{"compound": "(11-20) GaB3N3P surface", "space_group": "P3m1", "system": "4.3 Å slab", "method": "r2SCAN meta-GGA", "E_surf [J/m²]": 0.74}
{"compound": "(100) ZrMoN surface", "space_group": "P4/nmm", "system": "4.8 Å slab", "method": "PBEsol+DMFT", "largest long-lived d-shell local moment in the paramagnetic state [Bohr magnetons]": 0.294, "largest unscreened (instantaneous) d-shell local moment [Bohr magnetons]": 1.822, "quasiparticle mass enhancement": 1.125}
{"compound": "TiV2MoN4", "space_group": "P3m1", "system": "neutral vanadium-site vacancy (site 2 of 2), 32-atom simulation cell", "method": "DFT (PBEsol)", "electronic density of states near the Fermi level (within about 0.4 eV) [states/eV per atom]": 0.427}
{"compound": "(010) Ni6GaAl5 surface", "space_group": "Cmmm", "system": "18.3 Å slab", "method": "MACE-MPA-0 (machine-learned potential)", "E_surf [J/m²]": 1.53}
{"compound": "Hf2TaSn2Se10", "space_group": "C2/m", "system": "free-standing 2D crystal, number of layers: 1", "method": "DFT (PBEsol)", "WF [eV]": 5.44}
{"compound": "La2Zr2O5Te2", "space_group": "I4/mmm", "system": "neutral oxygen-site vacancy (4-fold site), 33-atom cell, chemical potentials of the pure elements", "method": "HSE06 hybrid DFT", "remark": "doubtful: it includes the strain energy of another functional's geometry", "E_f [eV]": 6.48}
{"compound": "Sc2Zr3Ni2", "space_group": "C2/m", "system": "(110) surface, 9.3 Å film", "method": "HISS", "remark": "doubtful: it includes the strain energy of another functional's geometry", "E_surf [J/m²]": 1.76}
{"compound": "KRuTeO6", "space_group": "P312", "system": "neutral interstitial ruthenium, 27-atom simulation cell", "method": "r2SCAN meta-GGA", "remark": "not the ground state", "M_tot per cell [Bohr magnetons]": 7, "maximum site-projected spin moment [Bohr magnetons]": 1.270}
{"compound": "(100) W2Mo8Cr surface", "space_group": "C2/m", "system": "22.9 Å slab", "method": "r2SCAN meta-GGA", "WF [eV]": 4.26}
{"compound": "A15 Mo3Ge", "method": "TASK", "electronic density of states near the Fermi level (within about 0.4 eV) [states/eV per atom]": 0.460}
{"compound": "Si2GeSn", "space_group": "R-3m", "system": "substitutional antimony on the silicon site (next to 3 Ge and 1 Sn), on 1 of 16 sublattice sites", "method": "HSE06 hybrid DFT", "remark": "doubtful: it includes the strain energy of another functional's geometry", "energy of substitution [eV]": 0.59}
{"compound": "La2NiPtO6", "space_group": "P21/c", "method": "r2SCAN meta-GGA", "a-axis length [angstrom]": 5.563, "b [angstrom]": 5.662, "lattice constant c [angstrom]": 9.646, "volumetric mass density [g/cm³]": 8.381, "mean nearest-neighbour distance [angstrom]": 2.106, "lattice angle β of the conventional cell [deg]": 125.1, "experiment": "a = 5.574, b = 5.63 Å (X-ray powder Rietveld, on the paper's own axes)"}
{"compound": "(11-20) CaYRh4Sn2 surface", "space_group": "P-6m2", "system": "11.1 Å slab", "method": "HSE12", "WF [eV]": 3.87}
{"compound": "Sr5Au2Ag", "space_group": "Fmmm", "system": "substitutional copper on the gold site (site 2 of 2), on 1 of 8 sublattice sites", "method": "r2SCAN meta-GGA", "electronic density of states near the Fermi level (within about 0.4 eV) [states/eV per atom]": 0.628}
{"compound": "(001) Mn6FeCo5 surface", "space_group": "Immm", "system": "5.9 Å slab", "method": "PBEsol+DMFT", "largest long-lived d-shell local moment in the paramagnetic state [Bohr magnetons]": 3.525, "largest unscreened (instantaneous) d-shell local moment [Bohr magnetons]": 3.687}
{"compound": "(010) CaP4 surface", "space_group": "P21/c", "system": "12.9 Å slab", "method": "BLYP", "EA [eV]": 3.36}
{"compound": "Hf3Sb", "space_group": "I-4", "system": "(110) surface, 15.7 Å film", "method": "TM", "electronic density of states near the Fermi level (within about 0.2 eV) [states/eV per atom]": 0.866}
{"compound": "Zn2InAsN4", "space_group": "Pmn21", "method": "r2SCAN meta-GGA", "orientationally averaged effective hole mass (harmonic average) [mₑ]": 0.463}
{"compound": "Bi8Se3", "space_group": "C2/m", "system": "substitutional phosphorus on the selenium site (6-fold site), on 1 of 9 sublattice sites", "method": "vdW-DF2", "remark": "doubtful", "energy of substitution [eV]": 1.09}
{"compound": "ScGe (scandium monogermanide)", "space_group": "Pnma", "system": "(001) surface plane, 10.8 Å slab", "method": "r2SCAN meta-GGA", "electronic density of states near the Fermi level (within about 0.2 eV) [states/eV per atom]": 0.671}
{"compound": "B11 TiAu", "space_group": "P4/nmm", "system": "substitutional germanium on the titanium site, on 1 of 16 sublattice sites", "method": "DFT-LDA", "electronic density of states near the Fermi level (within about 0.4 eV) [states/eV per atom]": 0.611}
{"compound": "La2Zn6Ge3", "space_group": "P-62m", "method": "DFT (PBEsol)", "electronic density of states near the Fermi level (within about 0.4 eV) [states/eV per atom]": 0.174}
{"compound": "SrPd3Ga", "space_group": "P4/nmm", "method": "v2-sregTM", "spectral reflectance at 589 nm [%]": 57.52, "index of refraction at 589 nm": 1.959, "index of refraction at 193 nm": 1.066, "k at 193 nm": 1.083}
{"compound": "Li4Ta7Nb5O32", "space_group": "P1", "method": "vdW-DF-cx", "computed bandgap [eV]": 3.21}